Simulation summary

- NbSSe, sheet: GGA-PBEsol D(E) averaged from about 0.2 eV below to about 0.2 eV above EF 0.889 states/eV per atom
- cristobalite-type boron arsenate, +3% biaxial strain in the (110) plane, other dimensions held: DFT-LDA strain energy Es 9.338 meV/atom, average in-plane stress (tensile positive) 4.287 GPa
- Ta2O5 (space group Cmmm): GGA-PBEsol structural energy difference relative to the Pmm2 form -29.72 meV/atom
- Y6SiC2Pb (space group P4/mmm): PET-OMAD-S (machine-learned potential) mean atomic volume 22.2 Å³/atom
- Ta2Nb3N5 (space group C2/m), at 2 GPa: PET-OMat-S (machine-learned potential) mean atomic volume 10.9 Å³/atom
- zinc silicon nitride (space group R3m), -1.5% uniaxial strain along [11-20]: GGA-PBEsol mean lateral strain ε_lat 0.397 %
- indium phosphide (space group P4/mmm): PBEsol+D3(BJ) (remark: doubtful) D(E) averaged from about 0.2 eV below to about 0.2 eV above EF 0.474 states/eV per atom, average vF 10.72 10⁵ m/s
- Sc2TaBiO8 (space group I-4): r2SCAN meta-GGA computed VBM–CBM gap 2.04 eV
- aluminum chloride (space group C2/m), +1.2% biaxial strain in the (001) plane: PBE+D3(BJ) (remark: without LO-TO splitting) highest Γ-point phonon frequency 433 cm^-1
- ilmenite-type zinc metasilicate (space group R-3), -0.75% uniaxial strain along [1-100]: rigid-ion Morse (force field) strain energy Es 0.376 meV/atom, uniaxial normal stress (compression negative) -1.891 GPa
- MnP-type platinum monogermanide, +0.75% biaxial strain in the (001) plane: PET-OMat-S (machine-learned potential) strain energy Es 1.155 meV/atom, average in-plane stress (tensile positive) 1.451 GPa
- WMoS2Te2 (space group P-6m2): DFT-LDA computed VBM–CBM gap 0.00 eV
- Cr3Ag4CuO8 (space group P2): PBE+U heat of formation -1.31 eV atom⁻¹
- hexagonal zinc sulfide: r2SCAN meta-GGA structural energy difference relative to the R3m form 2.00 meV/atom
- GaB2P3 (space group P3m1): PET-MAD-S 1.6 (machine-learned potential) bulk modulus K 126 GPa
- rhombohedral graphite (C) (space group R-3m), started as R-3m (form 2): GGA-PBEsol (remark: doubtful: the gap is so narrow that the bands may be crossed or inverted) computed direct band gap 0.018 eV [experimental value: C (Fd-3m): smallest direct gap 7.3 eV (ultraviolet reflectance with Kramers-Kronig analysis)]
- MoWS2Se2 (space group P-6m2): rSCAN directional harmonic mean hole mass ⟨1/mh*⟩⁻¹ 0.720 mₑ
- Mg3ZnSe4 (space group Pm-3m): SevenNet-0 (machine-learned potential) longitudinal sound speed in the polycrystalline material 4.942 km s⁻¹, S-wave velocity of the polycrystalline material 2.675 km s⁻¹, θD from elastic constants 323.8 K
- TaNbP2 (space group P-6m2), +2.25% biaxial strain in the (0001) plane, other dimensions held: PET-OMat-S (machine-learned potential) strain energy Es 20.12 meV/atom, average in-plane stress (tensile positive) 8.543 GPa
- ZrSn3Se8 (space group P-3m1), +1.5% biaxial strain in the (0001) plane: rVV10 strain component in the direction normal to (0001) -1.518 %
- h-boron nitride, +2.25% shear strain between [11-20] and [1-100]: rev-vdW-DF2 electron effective mass m* 0.52 mₑ
- WMoO6 (space group Amm2), +2.25% shear strain between [010] and [001]: vdW-DF-C09 strain energy Es 1.321 meV/atom, shear stress 1.336 GPa
- HfSn2S6 (space group C2/m), at 4.5 GPa: PBE+D3(BJ) distance from S to its farthest first-shell neighbor 2.582 Å, ΔV/V -9.532 %
- sodium disilicate (space group Ccc2), +0.5% biaxial strain in the (001) plane: GGA-PBE electron effective mass m* 0.51 mₑ